Task: estimate the PBEsol+DMFT result for Na2NbCl2Br4 [C2/m].
Answer: largest local d moment surviving at long times in the paramagnet 0.939 μB and largest instantaneous d-shell magnetic moment 1.641 μB

Task: estimate the PBEsol+DMFT result for MoWB [P4/mbm] (superlattice period 1 + 1).
Answer: largest local d moment surviving at long times in the paramagnet 0.000 μB, largest instantaneous d-shell magnetic moment 1.728 μB and mass enhancement factor 1.053

Q: What does r²SCAN give for MnB [I41/amd]?
A: The mean density of states in a window of roughly ±0.4 eV centred on EF is 0.367 states/eV per atom, the spin polarisation of the electronic states near the Fermi level is 10.36 % and the highest spin moment of any atom is 2.262 μB.

Task: estimate the HSEsol result for Ca2Al4SnGe [Cmmm].
Answer: computed Eg 0.0 eV

Q: What does MS-B86bl give for Ti2Pd3Pt3 [R-3m] (superlattice period 1 + 1)?
A: The computed Eg is 0.0 eV.

Task: estimate the LDA result for CsKAgF5 [Pmmm] (superlattice period 3 + 3) (remark: doubtful: it includes the strain energy of another functional's geometry).
Answer: E_form -2.2 eV per atom

Q: What does r2SCAN+SOC give for TiNbC [P-3m1] (4 + 4 superlattice)?
A: The mean density of states in a window of roughly ±0.4 eV centred on EF is 0.673 states/eV per atom.

Q: What does MACE-MPA-0 (machine-learned potential) give for SrCaNb2O6 [P4/mmm] (superlattice period 2 + 2)?
A: The mean atomic volume is 13 Å³ per atom.

Task: estimate the SCAN result for Sr2SiGeO6 [Pmma] (superlattice period 2 + 2).
Answer: average electron effective mass 0.27 mₑ

Task: estimate the LDA result for Cd2SiGeN4 [I-4] (3 + 3 superlattice).
Answer: average electron effective mass 0.23 mₑ

Q: What does HSE give for Ca2MgBeSb2H2 [P3m1] (superlattice period 1 + 1)?
A: The E_form is -0.6 eV per atom.

Q: What does GGA-PBEsol give for TaNiPt [C2/m] (2 + 2 superlattice)?
A: The mean density of states in a window of roughly ±0.4 eV centred on EF is 0.500 states/eV per atom.

Q: What does GGA-PBEsol give for HfTiSe3 [P21/m]?
A: The mass density is 7.476 g/cm3, the mean nearest-neighbour (NN) spacing is 2.573 Å, the a is 6.402 Å, the unit cell dimension b is 3.570 Å, the c lattice constant is 9.281 Å and the conventional-cell β is 104.0 degrees.

Q: What does GGA-PBEsol give for MoWAl10 [P321] (superlattice period 2 + 2)?
A: The mean density of states in a window of roughly ±0.4 eV centred on EF is 0.191 states/eV per atom, the shear modulus (VRH average) is 102.4 GPa, the E_Hill is 243.4 GPa, the Poisson's ratio from the Hill-averaged bulk and shear moduli is 0.189, the polycrystalline longitudinal sound velocity is 7.288 km s⁻¹ and the polycrystalline transverse sound velocity is 4.515 km s⁻¹.

Task: estimate the PET-OMat-S (machine-learned potential) result for L12 Pt3Sn [Pm-3m].
Answer: E_form -0.4 eV per atom
As measured, it has a formation enthalpy of -200 kJ/mol (give or take 0.022, at 298 K, by direct calorimetry).

Q: What does AM05 give for YPt2Ga2 [P4/nmm] (remark: doubtful: it includes the strain energy of another functional's geometry)?
A: The E_form is -0.9 eV per atom.

Task: estimate the r²SCAN result for HfZrNi4Si4 [Cmme] (2 + 2 superlattice).
Answer: mean density of states in a window of roughly ±0.4 eV centred on EF 0.544 states/eV per atom

Q: What does optB88-vdW give for V2CGe [P63/mmc]?
A: The mean density of states in a window of roughly ±0.4 eV centred on EF is 0.672 states/eV per atom.

Q: What does HSE give for TaRuCoAl [F-43m] (remark: doubtful: it includes the strain energy of another functional's geometry)?
A: The E_form is -0.7 eV per atom.

Task: estimate the LAK result for KFeO3 [Pm-3m] (remark: doubtful: it includes the strain energy of another functional's geometry).
Answer: E_form -1.4 eV per atom

Task: estimate the SevenNet-0 (machine-learned potential) result for VIr2Si3 [R3m].
Answer: elastic stiffness c11 228.3 GPa, elastic stiffness c12 186.7 GPa, elastic stiffness c13 150.7 GPa, elastic stiffness c33 195.0 GPa, elastic stiffness c44 -10.46 GPa and highest Gamma-point phonon wavenumber of the calculated cell 350.1 cm⁻¹

Task: estimate the r²SCAN result for Sn2Ge2SPoTe2 [Fmm2] (1 + 1 superlattice).
Answer: average Sn nearest-neighbor distance 2.959 Å

Task: estimate the B3LYP result for Ga4Se4TeS [Imm2] (superlattice period 1 + 1).
Answer: computed Eg 2.9 eV

Task: estimate the SevenNet-0 (machine-learned potential) result for UAsSe [P4/nmm].
Answer: mean atomic volume 22 Å³ per atom
When UAsSe (P4/nmm) is measured, the volume is 22.11 Å³/atom (diffraction).